DFT results

anatase HfO2 (I41/amd); PBEsol; calculated direct band gap 4.556 eV; vs lab value: HfO2 (phase not stated): smallest direct gap = 5.9 eV
FeNi (No. 12); MEAM (force field); atomic volume 11.5 A^3/atom; vs lab value: FeNi (P4/mmm): volume = 11.49 Å³/atom (diffraction)
ZnSnO3 (C2/m), +2.4% uniaxial strain along [010]; PBEsol; calculated direct band gap 0.777 eV; vs lab value: unstrained ZnSnO3 (R-3): optical gap = 3.7 eV (at an unstated temperature, by optical absorption)
PdReS$_4$ (No. 74); PBEsol; formation energy -0.25 eV atom⁻¹
CSi5 (P3m1); GFN1-xTB (tight binding); atomic volume 18.3 A^3/atom
Se$_5$Te (No. 5); PBE+D3(BJ); density 5.657 g/cc; mean distance to the closest neighbouring atom 2.490 Å; length of lattice vector a 12.67 Å; unit cell dimension b 4.081 Å; unit cell dimension c 7.134 Å; conventional-cell β 123.7 degrees
HfO$_4$V (No. 65), pressurized to 4 GPa; PBEsol; atomic volume 10.9 A^3/atom
CoTe$_4$Ti (No. 10); rVV10; atomic volume 26.2 A^3/atom
CdHgTe2 (P3m1); PBE (remark: without LO-TO splitting); highest Γ-point phonon frequency 132 cm⁻¹
Tl3ClBr2 (P-6m2), -1.2% biaxial strain in the (0001) plane; PBE; out-of-plane strain ε$_⊥$ for the (0001) orientation 1.077 %
Ba$_5$P$_4$ (No. 62), -0.8% uniaxial deformation along [001]; CHGNet 0.3.0+D3(BJ) (machine-learned potential) (remark: doubtful); energy relative to the unstrained structure 0.193 meV/atom; σ$_{uniaxial}$ (tensile > 0) -0.186 GPa
In2Sb2SeSTe4 (Imm2); PBEsol; density 6.549 g/cc; mean distance to the closest neighbouring atom 2.926 Å; length of lattice vector a 4.230 Å; unit cell dimension b 6.051 Å; unit cell dimension c 21.69 Å; average In-site bond length (6 nearest neighbors) 3.025 Å
Al$_2$LuO$_6$Sc (No. 44); PBEsol; formation energy -3.34 eV atom⁻¹
MgAgAs-type AuLuSn; PET-OMAD-S (machine-learned potential); formation energy -0.82 eV atom⁻¹
Bi5SbSeTe8, sheet, -1% biaxial strain in its plane; MS2; conduction-band effective mass 0.11 m_e
Al$_3$Ga$_2$N$_6$Y (No. 8); HSE06@PBE; calculated direct band gap 3.846 eV
CsCl-type AuCs (No. 221), +2% uniaxial deformation along [110]; PBE; density 6.488 g/cc; mean distance to the closest neighbouring atom 3.767 Å; shortest center-to-vertex distance in the Cs coordination polyhedron 3.767 Å; first-shell Cs bond distance (max.) 3.832 Å; average transverse strain -0.462 %; vs lab value: unstrained AuCs (CsCl type, Pm-3m): density = 7.065 g/cm³
Ag$_5$Hf (No. 216), pressurized to 10 GPa; PW91; calculated energy gap 0.00 eV
ordered PbS$_{0.2}$Se$_{0.8}$ (No. 139); PBEsol; length of lattice vector a 4.290 Å; unit cell dimension c 30.31 Å; density 8.239 g/cc; mean distance to the closest neighbouring atom 3.006 Å; shortest center-to-vertex distance in the Pb coordination polyhedron 2.956 Å; first-shell Pb bond distance (max.) 3.079 Å
CdMnS$_2$ (No. 12), +2% (001) biaxial strain; PET-OMat-S (machine-learned potential); atomic volume 19.8 A^3/atom
LaPb$_3$ (No. 221); PBE; atomic volume 31.6 A^3/atom; vs lab value: volume = 29.52 Å³/atom (diffraction)
AsFe$_3$P$_2$Rh$_3$ (No. 6), +0.75% uniaxial deformation along [010]; PBE; length of lattice vector a 6.070 Å; unit cell dimension b 3.572 Å; unit cell dimension c 6.101 Å; density 8.657 g/cc; mean distance to the closest neighbouring atom 2.342 Å; shortest center-to-vertex distance in the As coordination polyhedron 2.310 Å
S$_4$VZr (No. 164); PBE+D3(BJ); formation energy -1.24 eV atom⁻¹
Zn2SnGeO6 (R3), +2% biaxial strain in the (0001) plane; rigid-ion Morse (force field); energy relative to the unstrained structure 10.37 meV/atom; half-trace of the in-plane stress tensor (compression negative) 7.724 GPa
BiNbO$_4$ (No. 65); SevenNet-0 (machine-learned potential); isotropic shear modulus μ (Hill approximation) 52.67 GPa; Young's modulus (Voigt–Reuss–Hill average) 141.7 GPa
GeSi$_5$ (No. 156); HSE06@PBE; calculated direct band gap 1.832 eV
AsCoMn (No. 129); AM05; maximum local spin moment 2.973 μB
N$_2$SiZn (No. 160), +1.5% (10$\bar{1}$0) biaxial strain; PBEsol; energy relative to the unstrained structure 4.677 meV/atom; half-trace of the in-plane stress tensor (compression negative) 5.104 GPa
Al$_2$LuO$_6$Ti (No. 123); PBE; formation energy -2.67 eV atom⁻¹
MgO$_6$Zn$_5$ (No. 156), -1.5% (10$\bar{1}$0) biaxial strain; rigid-ion Morse (force field); atomic volume 11.6 A^3/atom
GeSSe (No. 12); LDA; calculated energy gap 0.00 eV
Fe2Pt3Ni3 (Pmmm); PBEsol; formation energy -0.18 eV atom⁻¹